First-principles data

At the r2SCAN+U level, green phase BaHo2CuO5 shows a lattice parameter a of 12.109 Å, a length of lattice vector b of 5.638 Å and a unit-cell parameter c of 7.105 Å. Experiment gives it a = 12.182, b = 5.663, c = 7.134 Å (diffraction, on the paper's own axes). At the PBE0 level, NaSc(SeO3)2 (Pnma) shows a calculated min. direct gap of 6.29 eV. Measurements on it find an optical gap of 5.5 eV (298 K, UV-vis diffuse reflectance). At the LC-ωPBE level, InSb2S4Cl (C2/m) (geometry optimized at the r²SCAN+rVV10 level) shows a calculated min. direct gap of 6.57 eV. Experiment gives it a band gap of 1.8 eV (UV-vis diffuse reflectance). According to BLYP, KClO4 (Pnma) has a high-frequency relative permittivity of 2.13. According to MS2, Cs2CuNbSe4 (Fddd) has a V/N of 34.2 Å^3/atom. When it is measured, the volume is 33.39 Å³/atom (293 K, diffraction). At the r2SCAN+rVV10 level, cubic double perovskite barium zinc tungstate shows a calculated min. direct gap of 3.54 eV. According to optB88-vdW, Cr2O3 (R-3c) has an isotropic shear modulus of 101 GPa, a polycrystalline Young's modulus E of 262 GPa, a Poisson coefficient ν in the isotropic approximation of 0.297, an elastic constant C11 of 317 GPa, an elastic constant C12 of 136 GPa and an elastic constant C13 of 176 GPa. In the lab, it shows a shear modulus of 130 GPa (α-alumina structure, polycrystal, 300 K), a Young's modulus of 276 GPa (probably elevated), a Poisson's ratio of 0.266 (isotropic average of measured elastic constants), a C11 of 374 GPa (single crystal), a C12 of 148 GPa (eskolaite, 298 K) and a C13 of 175 GPa (single crystal). According to HSE06 with spin-orbit coupling, RbSc(SeO3)2 (P6_3mc) (geometry optimized with r2SCAN) has a calculated energy band gap of 5.93 eV. Experimentally, it has an optical gap of 4.9 eV (298 K, UV-vis diffuse reflectance). At the RPBE level, YCu2 (Imma) shows a lattice parameter a of 4.327 Å, a length of lattice vector b of 6.963 Å and a unit-cell parameter c of 7.464 Å. Experiment gives YCu2 (Imma) a = 4.308, b = 6.891, c = 7.303 Å (diffraction, on the paper's own axes). At the r2SCAN+U level, Magnéli phase tetravanadium heptoxide shows a V/N of 10.2 Å^3/atom. As measured, it has a volume of 10.04 Å³/atom (diffraction). At the optB86b-vdW level, Cr3Ir (Pm-3n) shows a V/N of 12.4 Å^3/atom. Measurements on it find a volume of 12.71 Å³/atom (diffraction). At the r²SCAN level, wurtzite silver iodide shows an elastic constant C33 of 40.4 GPa, an elastic constant C44 of 4.2 GPa and an elastic constant C66 of 4.6 GPa. Experiment gives it a C33 of 35.4 GPa (wurtzite, 298 K), a C44 of 3.73 GPa (β, single crystal, 298 K, constant electric field) and a C66 of 3.99 GPa (wurtzite, 298 K).